DFT results

Formula; Space group; Case; Method; Remark; Result; experimental value
In4AlP5; R3m, no. 160; -; LAK; -; calculated band gap 1.92 eV; Al0.2In0.8P (P63mc): band gap = 1.8 eV (nanostructure, 300 K, broad cathodoluminescence peak assigned to the shell)
Ga2AlBP4; P-42m, no. 111; -; HSE06; -; calculated smallest direct gap 1.926 eV; -
InMnGaF6; P312, no. 149; (0001) biaxial strain, ε = -3%; PBEsol+U; -; net magnetic moment 0.56 μB per atom; -
ZrSe2S6; C2/m, no. 12; -; r²SCAN+SOC; doubtful: it includes the strain energy of another functional's geometry; formation energy -0.37 eV per atom; -
A15 Nb3Ge; Pm-3n; +1.5% uniaxial strain along [110]; PBEsol; -; volume 16.7 Å³ per atom; unstrained Nb3Ge (Pm-3n): volume = 17.25 Å³/atom (diffraction)
AlCo2Ni; P4/mmm; -; PBEsol; -; net magnetic moment 0.70 μB per atom; -
NaSrAs; F-43m, no. 216; -; PET-MAD-S 1.6 (machine-learned potential); -; "lowest optical phonon at the zone centre (negative if imaginary) 151.8 cm⁻¹; mean lattice thermal conductivity at 300 K 3.417 W/(m K); mean lattice thermal conductivity at 300 K with a single isotope of each element 3.420 W/(m K)"; -
Zr3S4Te2; P3m1, no. 156; (0001) biaxial strain, ε = -2%; r²SCAN+D3(BJ); -; volume 24.6 Å³ per atom; -
L12 MnNi3; Pm-3m, no. 221; uniaxial strain ∥ [110]: +2%; MVS; -; net magnetic moment 1.41 μB per atom; unstrained MnNi3 (Pm-3m): saturation moment per atom = 1.015 μB (ordered, annealed 3 weeks at 470 C, extrapolated to infinite field and 0 K, specific magnetization)
titanium monoxide; P-62m, no. 189; -; SCAN; -; volume 10.3 Å³ per atom; TiO (Fm-3m): volume = 9.89 Å³/atom (diffraction)
C54-titanium disilicide; -; (001) biaxial strain, ε = -1.2%; MACE-MPA-0 (machine-learned potential); without LO-TO splitting; highest zone-center phonon frequency 393 cm⁻¹; -
InScGe2O7; C2, no. 5; -; MACE-MPA-0+D3(BJ) (machine-learned potential); doubtful: the cell is unstable against strain in DFT; bulk modulus 138 GPa; -
Ba2RuRhPb2; P-4m2, no. 115; -; HSE06; -; formation energy -0.35 eV per atom; -
CrMn2Ni; P4/mmm; -; PBEsol+DMFT; -; "largest lasting moment of a d shell in the paramagnet 3.423 μB; largest instantaneous moment of a d shell 3.613 μB"; -
RbIrSe2; R3m; -; PBEsol; -; lowest optical phonon at the zone centre (negative if imaginary) 72.02 cm⁻¹; -
alpha-lithium oxide; -; -; HSE06@PBE; -; calculated band gap 6.66 eV; optical gap = 6.6 eV (optical absorption)
Sc2Se; P-3m1, no. 164; -; PBEsol; -; resistivity at 300 K 69.6 μΩ cm; -
CdZn5Se6; R3m, no. 160; -; r2SCAN; without LO-TO splitting; highest zone-center phonon frequency 242 cm⁻¹; -
K2BiRuO6; Fm-3m; -; SevenNet-0 (machine-learned potential); without LO-TO splitting; highest zone-center phonon frequency 666 cm⁻¹; -
BaPtZnIn; R3m, no. 160; uniaxial strain ∥ [0001]: -0.75%; HSE06; -; volume 26.8 Å³ per atom; -
Sc2CaSnO6; R3; -; PBEsol; -; mean electron effective mass 0.57 electron masses; -
PtNi2Ge3; P4/mmm, no. 123; -; PBEsol; -; bulk modulus 155 GPa; -
nickel disilicide; Fm-3m, no. 225; (111) biaxial strain, ε = +1.2%; r2SCAN; -; "density of states within about 0.2 eV of the Fermi level 0.277 states/eV per atom; mean Fermi velocity 6.614 10⁵ m/s; Drude plasma energy (mean over directions) 5.434 eV; Drude plasma energy (in the basal plane) 5.466 eV; Drude plasma energy (along c) 5.368 eV; resistivity times mean free path, ρλ (mean over directions) 13.67 10⁻¹⁶ Ω m²"; "unstrained NiSi2 (Fm-3m): plasma energy = 4.6 eV (Drude fit to optical constants); unstrained NiSi2 (Fm-3m): plasma energy = 4.6 eV"
PbScO2F; P21/m, no. 11; -; HSE06; -; lowest optical phonon at the zone centre (negative if imaginary) 62.69 cm⁻¹; -